Calculated properties

* cubic Rb<sub>2</sub>PtI<sub>6</sub>: PET-OMat-S (machine-learned potential) V/N 43 Å3/atom [measured: volume = 39.20 Å³/atom (diffraction)]
* tetragonal CaSrSn<sub>2</sub>O<sub>6</sub> [P4/mmm], at 12 GPa: PBEsol relative volume change -6.273 %
* orthorhombic InGaTe<sub>2</sub> [I222], +2% biaxial strain in the (010) plane: PBE V/N 32 Å3/atom
* monoclinic Sn<sub>9</sub>Si<sub>7</sub> [Cm], +2.4% biaxial strain in the (001) plane: PBEsol lattice parameter along the a axis 8.784 angstrom, b lattice parameter 8.756 angstrom, c-axis lattice parameter 11.83 angstrom, crystallographic density D<sub>x</sub> 4.617 g/cm3, average nearest-neighbor distance 2.586 angstrom, smallest first-neighbour distance of silicon 2.430 angstrom
* orthorhombic Ta<sub>2</sub>SiGe [Pmmm]: PBE electronic DOS g(E<sub>F</sub>) 0.443 states/eV per atom, avg. Fermi velocity v<sub>F</sub> 7.292 10⁵ m/s
* CaH<sub>2</sub>O<sub>2</sub>, freestanding sheet, +1.5% biaxial strain in its plane: HSE06@PBE calculated VBM–CBM gap 5.4 eV
* WReSe<sub>3</sub>Te, freestanding sheet: PBE (remark: doubtful) WF 4.3 eV
* MoRhCo2 [P3m1]: PBEsol formation energy 0.1 eV per atom
* tetragonal ZrVC<sub>2</sub> [P4/mmm]: SevenNet-l3i5 (machine-learned potential) V/N 11 Å3/atom
* cubic Ag<sub>2</sub>Se [Fm-3m], -2.4% biaxial strain in the (001) plane: PET-OMAD-S (machine-learned potential) V/N 21 Å3/atom [measured: unstrained Ag2Se (P212121): volume = 19.80 Å³/atom (diffraction)]
* rhombohedral KNbO3 [R3m], -1% uniaxial strain along [11-20]: PBEsol V/N 13 Å3/atom [measured: unstrained KNbO3 (P4mm): volume = 12.98 Å³/atom (diffraction)]
* anatase-type SnO<sub>2</sub>, on the lattice of ZrO2: PBEsol lowest q = 0 optical phonon frequency ν<sub>opt</sub> (minus sign if imaginary) 140.3 cm-1, one-third of the trace of the high-frequency dielectric tensor 4.420 [measured: unstrained SnO2 (P42/mnm): electronic permittivity = 4.1 (approximate value)]